[TASK] Ba₃Mg₂Cu₂P₄ in No. 164: computed smallest direct gap = 1.566 eV
[DFT-r2SCAN] Li₂CuP in No. 216: volume = 11.7 Å³ per atom [observed: Li2CuP (P-3m1): volume = 13.68 Å³/atom (diffraction)]
[DFT-PBEsol] Ge₄C in No. 160, (0001) plane strained biaxially by +3% (remark: without LO-TO splitting): highest zone-center phonon frequency = 628 cm⁻¹
[r²SCAN+rVV10] NbReMo₂Se₈ in No. 25, (010) plane strained biaxially by +3%: lowest optical phonon at the zone centre (negative if imaginary) = 23.22 cm⁻¹
[BEEF-vdW] AuN₂Te in No. 2: computed band gap = 0.92 eV
[BEEF-vdW] CdZn₅O₆ in No. 21 (remark: doubtful: it includes the strain energy of another functional's geometry): formation energy = -1.38 eV per atom
[MACE-MPA-0 (machine-learned potential)] stannite Ag₂CdGeSe₄: bulk modulus = 42 GPa
[DFT-PBEsol] Pd4CuAl3 in P4/mmm: bulk modulus = 174 GPa
[SevenNet-0 (machine-learned potential)] Ca₃ZnO in No. 221: longitudinal speed of sound in a polycrystal = 5.573 km/s, transverse speed of sound in a polycrystal = 3.065 km/s, elastic Debye temperature = 359.2 K
[PET-OMat-S (machine-learned potential)] Ca₂Pt₃Cu in No. 166: volume = 18.5 Å³ per atom
[GFN1-xTB (tight binding)] PbSi₆C in No. 111: lowest optical phonon at the zone centre (negative if imaginary) = -32.76 cm⁻¹
[DFT-r2SCAN] AgGaSnS₄ in No. 82: volume = 24.3 Å³ per atom
[r²SCAN+D3(BJ)-ATM] Lu2ZnTiO6 in R-3, on the lattice of La2ZnTiO6: computed smallest direct gap = 3.529 eV
[DFT-HSE06] YTiPdCu in No. 216: formation energy = -0.40 eV per atom
[TM] ZnTiIrGa in No. 216, in the unit cell of MgTiIrGa: computed smallest direct gap = 0.599 eV
[DFT-PBEsol] FePt₂Sb in No. 139: net magnetic moment = 0.73 μB per atom
[DFT-HSE06] Ti₄PtZn in No. 65: lowest optical phonon at the zone centre (negative if imaginary) = 77.35 cm⁻¹
[evGW0@r²SCAN] CaMgBiI in R-3m: computed smallest direct gap = 2.670 eV
[DFT-r2SCAN] L12 Mn₃Ge in No. 221: volume = 13.5 Å³ per atom
[MACE-MPA-0 (machine-learned potential)] Ag₂Pd₂SnSb in No. 99 (remark: without LO-TO splitting): highest zone-center phonon frequency = 147 cm⁻¹
[PET-MAD-S 1.6 (machine-learned potential)] NiSe (nickel selenide) in No. 131: highest zone-centre vibration of the computed cell = 322.8 cm⁻¹
[DFT-PBEsol] PtB (platinum monoboride) in No. 141: computed band gap = 0.00 eV
[DFT-PBEsol] SrNiP in P-6m2: bulk modulus = 87 GPa
[DFT-PBEsol] HfCo₃Zn₂ in No. 123, in the unit cell of VCo₃Zn₂ (remark: without LO-TO splitting): highest zone-center phonon frequency = 295 cm⁻¹